DFT results

Task: estimate the r2SCAN result for Ir4Mg (I4/m, No. 87).
Answer: lattice parameter a 6.107 Å, c lattice constant 3.864 Å, density ρ 18.28 g cm⁻³, ⟨dNN⟩ 2.666 Å and separation of the closest pair of atoms 2.657 Å

Task: estimate the r2SCAN result for Mg3Sc9O2 (P-3m1).
Answer: lattice parameter a 6.397 Å and c lattice constant 7.842 Å

Task: estimate the r2SCAN result for ordered Cd0.75Zn0.25Se0.25Te0.75 (Pmm2, No. 25).
Answer: lattice parameter a 4.473 Å, cell parameter along the b axis 8.954 Å and c lattice constant 6.361 Å

Task: estimate the r2SCAN result for PdMoTiHf (P4mm, No. 99).
Answer: lattice parameter a 3.249 Å, c lattice constant 6.389 Å, density ρ 10.56 g cm⁻³, ⟨dNN⟩ 2.765 Å and separation of the closest pair of atoms 2.702 Å

Task: estimate the r2SCAN result for substitutional Cl on the O site (next to 2 Al and 1 As) in AlAsO4 (Cmmm, No. 65) (1 out of 32).
Answer: lattice parameter a 6.148 Å, cell parameter along the b axis 6.317 Å, c lattice constant 2.870 Å, average of the 3 shortest interatomic distances from the doping site 2.159 Å and per-atom volume change ΔV/V0 3.769 %

Task: estimate the r2SCAN result for substitutional Cu on the Zn site (site 1 of 3) in ordered Mg0.4Zn0.6Se0.4Te0.6 (Cm, No. 8) (1 out of 9).
Answer: lattice parameter a 7.365 Å, cell parameter along the b axis 4.253 Å, c lattice constant 17.75 Å, average of the 4 shortest interatomic distances from the doping site 2.560 Å and per-atom volume change ΔV/V0 -1.036 %

Task: estimate the r2SCAN result for substitutional Ge on the Al site in Al2CoS4 (I41/amd, No. 141) (1 out of 8) (remark: not the ground state).
Answer: lattice parameter a 7.055 Å, c lattice constant 9.978 Å, average of the 6 shortest interatomic distances from the doping site 2.462 Å and per-atom volume change ΔV/V0 0.245 %

Task: estimate the r2SCAN result for CsAsH (C2/m).
Answer: lattice parameter a 12.15 Å, cell parameter along the b axis 5.697 Å and c lattice constant 5.136 Å

Task: estimate the r2SCAN result for substitutional Hf on the Ti site in γ′-Co3Ti (1 out of 8) (remark: doubtful).
Answer: lattice parameter a 3.604 Å, average of the 12 shortest interatomic distances from the doping site 2.606 Å and per-atom volume change ΔV/V0 1.316 %

Task: estimate the r2SCAN result for substitutional Ru on the Si site in Fe3Si (Fm-3m, No. 225) (1 out of 8).
Answer: lattice parameter a 5.658 Å, average of the 8 shortest interatomic distances from the doping site 2.479 Å and per-atom volume change ΔV/V0 1.976 %

Task: estimate the r2SCAN+D3(BJ) result for P substituting for O (next to 1 Cd and 3 Sn) in CdSn2ZnO4 (Pm) (1 in 16).
Answer: lattice parameter a 4.726 Å, cell parameter along the b axis 3.359 Å, c lattice constant 7.864 Å, average of the 4 shortest interatomic distances from the doping site 2.624 Å and per-atom volume change ΔV/V0 3.104 %

Task: estimate the r2SCAN result for NiPt2Co (R-3m, No. 166).
Answer: lattice parameter a 2.693 Å, c lattice constant 25.59 Å, density ρ 15.74 g cm⁻³, ⟨dNN⟩ 2.639 Å and separation of the closest pair of atoms 2.638 Å

Task: estimate the r2SCAN result for substitutional Mo on the Cd site in CdCN2 (R-3m, No. 166) (1 out of 8).
Answer: lattice parameter a 3.514 Å, c lattice constant 14.60 Å, average of the 6 shortest interatomic distances from the doping site 2.205 Å and per-atom volume change ΔV/V0 -1.501 %

Q: What does HSE06 give for BiLaCa2O6 (R-3, No. 148)?
A: The lattice parameter a is 5.992 Å and the c lattice constant is 14.74 Å.

Q: What does HSE06 give for substitutional Br on the O site (4-fold site) in BaSiP2O8 (C2/m, No. 12) (1 out of 24)?
A: The lattice parameter a is 8.101 Å, the cell parameter along the b axis is 4.987 Å, the c lattice constant is 7.903 Å, the average distance from the impurity site to its closest neighbour is 2.791 Å and the per-atom volume change ΔV/V0 is 5.456 %.

Q: What does r2SCAN give for substitutional Ga on the In site (site 1 of 5) in AlIn5P5As (Pm, No. 6) (1 out of 20)?
A: The lattice parameter a is 7.158 Å, the cell parameter along the b axis is 4.133 Å, the c lattice constant is 10.14 Å, the average of the 4 shortest interatomic distances from the doping site is 2.440 Å and the per-atom volume change ΔV/V0 is -0.893 %.

Task: estimate the r2SCAN result for LaPbO2Cl (P21/m).
Answer: lattice parameter a 6.970 Å, cell parameter along the b axis 4.098 Å and c lattice constant 8.364 Å

Q: What does r2SCAN give for substitutional Pb on the Mo site in Al2Mo3Ti3 (R32, No. 155) (1 out of 12)?
A: The lattice parameter a is 7.142 Å, the c lattice constant is 8.670 Å, the average of the 14 shortest interatomic distances from the doping site is 3.012 Å and the per-atom volume change ΔV/V0 is 1.710 %.

Q: What does r2SCAN give for Y4Ge7 (P21, No. 4)?
A: The lattice parameter a is 5.858 Å, the cell parameter along the b axis is 11.76 Å and the c lattice constant is 7.410 Å.

Task: estimate the r2SCAN result for PtNaRbAs2 (Cmcm, No. 63).
Answer: lattice parameter a 6.629 Å, cell parameter along the b axis 12.62 Å and c lattice constant 6.193 Å

Q: What does HSE06+D3 give for HfS3 (P21/m)?
A: The lattice parameter a is 5.079 Å, the cell parameter along the b axis is 3.577 Å, the c lattice constant is 9.123 Å and the interaxial angle β in the conventional cell is 96.84 degrees.
In the lab, it shows a = 5.114, b = 3.608, c = 8.974 Å (monoclinic ZrSe3-type, powder XRD, on the paper's own axes).

Q: What does r2SCAN give for SnCdPb2Te4 (R3m, No. 160)?
A: The lattice parameter a is 4.517 Å and the c lattice constant is 44.08 Å.

Task: estimate the r2SCAN result for substitutional As on the Fe site in FeCo2Si (Fm-3m, No. 225) (1 out of 8).
Answer: lattice parameter a 5.617 Å, average of the 8 shortest interatomic distances from the doping site 2.426 Å and per-atom volume change ΔV/V0 0.935 %

Q: What does PBEsol give for Co5W (P-62m, No. 189)?
A: The lattice parameter a is 4.354 Å, the c lattice constant is 3.987 Å, the density ρ is 12.14 g cm⁻³, the ⟨dNN⟩ is 2.456 Å and the separation of the closest pair of atoms is 2.444 Å.

Task: estimate the r2SCAN result for InKSbH (R3m, No. 160).
Answer: lattice parameter a 4.568 Å and c lattice constant 19.46 Å

Task: estimate the r2SCAN result for TiMoPt2Al4 (Pmm2).
Answer: lattice parameter a 3.885 Å, cell parameter along the b axis 3.986 Å, c lattice constant 7.919 Å, density ρ 8.692 g cm⁻³, ⟨dNN⟩ 2.657 Å and average distance between Mo and its 12 nearest neighbours 2.753 Å

Task: estimate the HSE06 result for ordered Sn0.25Si0.75 (Pmmn, No. 59).
Answer: lattice parameter a 4.031 Å, cell parameter along the b axis 8.075 Å, c lattice constant 5.735 Å, density ρ 3.611 g cm⁻³, ⟨dNN⟩ 2.401 Å and minimum pair distance r_min (H atoms omitted) 2.349 Å

Task: estimate the r2SCAN result for CdZnSSe (Pmn21).
Answer: lattice parameter a 4.072 Å, cell parameter along the b axis 7.066 Å and c lattice constant 6.668 Å

Q: What does HSE06 give for substitutional Hf on the La site in Al3LaO6 (C2/c, No. 15) (1 out of 4)?
A: The lattice parameter a is 10.63 Å, the cell parameter along the b axis is 8.927 Å, the c lattice constant is 6.125 Å, the average of the 8 shortest interatomic distances from the doping site is 2.435 Å and the per-atom volume change ΔV/V0 is -2.063 %.

Task: estimate the r2SCAN result for CuLaBaS2Se (Cmcm, No. 63).
Answer: lattice parameter a 4.189 Å, cell parameter along the b axis 13.77 Å and c lattice constant 11.13 Å

Task: estimate the r2SCAN result for P substituting for C (site 1 of 2) in GeSi11C2 (R3m) (1 in 6).
Answer: lattice parameter a 3.689 Å, c lattice constant 63.41 Å, average distance from the impurity site to its closest neighbour 2.244 Å and per-atom volume change ΔV/V0 1.998 %

Task: estimate the HSE06 result for substitutional Cr on the Sn site in ilmenite SnZnO3 (1 out of 8).
Answer: lattice parameter a 5.257 Å, c lattice constant 14.09 Å, average of the 6 shortest interatomic distances from the doping site 1.931 Å and per-atom volume change ΔV/V0 -1.563 %